DFT results

Compound; Space group; Case; experimental value; Theory; Remark; Result
Sc8C4N; R-3m; O substituting for N, 1 in 4; -; r2SCAN; -; "lattice constant a 6.628 Å; c lattice constant 16.19 Å; ⟨d⟩ from the doped site to its 6 NNs 2.377 Å; change in cell volume per atom -0.203 %"
SnRhS; P1̄; selenium on the sulfur site, substitution level 1/12; -; r2SCAN; -; "lattice constant a 6.224 Å; b-axis lattice constant 6.248 Å; c lattice constant 6.284 Å; ⟨d⟩ from the doped site to its 4 NNs 2.507 Å; change in cell volume per atom 0.682 %"
NiLi₂O₃; C2/m; -; a = 4.91, b = 8.464, c = 4.978 Å (powder, joint synchrotron X-ray and neutron Rietveld refinement, on the paper's own axes); PBEsol; -; "lattice constant a 4.846 Å; b-axis lattice constant 8.382 Å; c lattice constant 4.935 Å; crystal density 4.234 g/cm³; mean nearest-neighbor separation 1.913 Å; lattice parameter β (conventional cell) 109.3 deg"
AgF; P63/mmc; -; -; r2SCAN; -; "lattice constant a 3.154 Å; c lattice constant 6.577 Å"
Cs2InBr5; P4/mmm; -; -; HSE06; -; "lattice constant a 7.871 Å; c lattice constant 5.528 Å; crystal density 3.783 g/cm³; mean nearest-neighbor separation 2.982 Å; mean Cs–neighbor distance (10 nearest neighbors) 3.927 Å"
BiSrCs; P4/nmm; potassium on the strontium site, substitution level 1/8; -; r2SCAN; -; "lattice constant a 5.783 Å; c lattice constant 9.121 Å; ⟨d⟩ from the doped site to its 4 NNs 3.535 Å; change in cell volume per atom 0.453 %"
Ga₂CuTe₄; P4̄2m; -; -; r2SCAN; -; "lattice constant a 5.768 Å; c lattice constant 6.209 Å; crystal density 5.735 g/cm³; mean nearest-neighbor separation 2.591 Å; mean Ga–neighbor distance (4 nearest neighbors) 2.630 Å"
Ba3Zn2Sn2; C2/m; Hg substituting for Zn, 1 in 8; -; r2SCAN; -; "lattice constant a 12.61 Å; b-axis lattice constant 5.119 Å; c lattice constant 8.245 Å; ⟨d⟩ from the doped site to its 3 NNs 2.999 Å; change in cell volume per atom 0.571 %"
HgMg₃Te₄; P4̄3m; -; -; r2SCAN; -; lattice constant a 6.491 Å
NbSiC₂; Pmn2₁; -; -; r2SCAN; -; "lattice constant a 3.184 Å; b-axis lattice constant 6.820 Å; c lattice constant 4.488 Å"
Zr₃HfS₆Se₂; P2/m; -; -; r2SCAN+D3(BJ); -; "lattice constant a 6.386 Å; b-axis lattice constant 3.692 Å; c lattice constant 11.92 Å; lattice parameter β (conventional cell) 90.13 deg"
TiNb₂Se₆; -; chlorine on the selenium site (next to 1 Nb and 2 Ti) in a sheet, substitution level 1/18; -; r2SCAN; -; "lattice constant a 3.533 Å; b-axis lattice constant 18.36 Å; vertical distance between the top and bottom atoms 3.655 Å; ⟨d⟩ from the doped site to its 3 NNs 2.633 Å; change in the in-plane area per atom 0.449 %"
Pt₂SnTiS₈; P3m1; -; -; r2SCAN+rVV10; -; "lattice constant a 3.547 Å; c lattice constant 22.12 Å"
Hf2S3Te; -; Sb substituting for Te in a sheet, 1 in 6; -; r2SCAN; -; "lattice constant a 3.677 Å; b-axis lattice constant 6.476 Å; vertical distance between the top and bottom atoms 3.440 Å; ⟨d⟩ from the doped site to its 3 NNs 2.949 Å; change in the in-plane area per atom -1.080 %"
H2Cu3O2F4; P21/c; -; -; r2SCAN; not the ground state; "lattice constant a 5.502 Å; b-axis lattice constant 4.797 Å; c lattice constant 9.823 Å"
GaPdHf; P6̄2c; nickel on the palladium site (10-fold site), substitution level 1/12; -; r2SCAN; -; "lattice constant a 7.128 Å; c lattice constant 6.907 Å; ⟨d⟩ from the doped site to its 10 NNs 2.710 Å; change in cell volume per atom -0.904 %"
Nb₂Hf₂C₃; P1̄; -; -; r2SCAN; -; "lattice constant a 3.235 Å; b-axis lattice constant 5.509 Å; c lattice constant 5.636 Å; crystal density 10.26 g/cm³; mean nearest-neighbor separation 2.199 Å; mean Nb–neighbor distance (4 nearest neighbors) 2.190 Å"
AlGa₃SiO₈; Cm; -; -; HSE06; -; "lattice constant a 12.15 Å; b-axis lattice constant 2.912 Å; c lattice constant 9.240 Å"
TaScN₂; P6₃/mmc; -; a = 3.053, c = 10.569 Å (ScMN2-type (inverse MAX phase), powder X-ray diffraction); PBEsol; -; "lattice constant a 3.048 Å; c lattice constant 10.52 Å"
B-V₂O₅; -; nitrogen on the oxygen site (site 1 of 3), 10% N doping; -; HSE06; -; "lattice constant a 11.87 Å; b-axis lattice constant 4.677 Å; c lattice constant 5.388 Å; ⟨d⟩ from the doped site to its 2 NNs 1.848 Å; change in cell volume per atom 1.447 %"
SnRh₇; Fm3̄m; -; -; r2SCAN; -; lattice constant a 7.718 Å
Co₂ZrBSi; I4mm; zinc on the cobalt site, substitution level 1/10; -; r2SCAN; -; "lattice constant a 3.607 Å; c lattice constant 9.106 Å; ⟨d⟩ from the doped site to its 4 NNs 2.270 Å; change in cell volume per atom 1.280 %"
Hg2As3Br; C2/c; -; a = 8.091, b = 9.3, c = 8.108 Å (on the paper's own axes); r2SCAN; -; "lattice constant a 8.183 Å; b-axis lattice constant 9.374 Å; c lattice constant 8.262 Å"
MgB₄; Pnma; -; a = 5.464, b = 4.428, c = 7.472 Å (diffraction, on the paper's own axes); r2SCAN; -; "lattice constant a 5.482 Å; b-axis lattice constant 4.380 Å; c lattice constant 7.398 Å"